## hcp copper, +1.2% isotropic strain within the (11-20) plane
DFT (PBEsol) results
volume: 11.5 Å³ per atom
observed: unstrained Cu (Fm-3m): volume = 11.81 Å³/atom (diffraction)

## Ba₃ZrTi₂O₉ (Amm2, orthorhombic), uniaxial strain ∥ [100]: -1%
DFT (PBE) results
volume: 14.0 Å³ per atom

## BeMg₃O₄ (I-42m, tetragonal)
WC results
volume: 10.7 Å³ per atom

## Bi₂TaSbO₈ (Cm, monoclinic)
DFT (PBEsol) results
volume: 13.6 Å³ per atom

## HfSiC₂ (P6₃mc, hexagonal)
PET-OMAD-S (machine-learned potential) results
volume: 13.1 Å³ per atom

## ordered Ta₀.₂₅Nb₀.₇₅Co₂ (R3m, rhombohedral), +2% isotropic strain within the (0001) plane
DFT (PBE) results
volume: 13.0 Å³ per atom

## 1T-titanium diselenide (P-3m1, trigonal)
DFT-LDA results
volume: 19.7 Å³ per atom
observed: volume = 21.60 Å³/atom (diffraction)

## Li₂TiMoO₆ (R-3, rhombohedral)
PBEsol+U results
volume: 10.1 Å³ per atom

## ordered Hf₀.₂₅Ti₀.₇₅O₂ (P2/c, monoclinic), P2/c ordering, 25% unlike pairs
DFT (PBEsol) results
volume: 12.0 Å³ per atom

## SrPbTiSnO₆ (R3m, rhombohedral), uniaxial strain ∥ [0001]: +1.5%
PET-MAD-S 1.6 (machine-learned potential) results
volume: 12.9 Å³ per atom

## Mn₆RuPtN₂ (P4/mmm, tetragonal), +1% isotropic strain within the (110) plane
DFT (PBE) results
remark: doubtful
volume: 11.8 Å³ per atom

## YScGa₂N₄ (R-3m, rhombohedral)
PET-MAD-S 1.6 (machine-learned potential) results
volume: 11.1 Å³ per atom

## 2H-TaS2 (P63/mmc)
PBE+D3(BJ) results
volume: 18.4 Å³ per atom
observed: volume = 19.18 Å³/atom (diffraction)

## TiWO₅ (Amm2, orthorhombic)
PET-OMat-S (machine-learned potential) results
volume: 13.4 Å³ per atom

## CdZn5S6 (P3m1)
PBE+D3 results
volume: 20.5 Å³ per atom

## t-tellurium
PBE+rVV10L results
volume: 33.4 Å³ per atom
observed: volume = 34.00 Å³/atom (diffraction)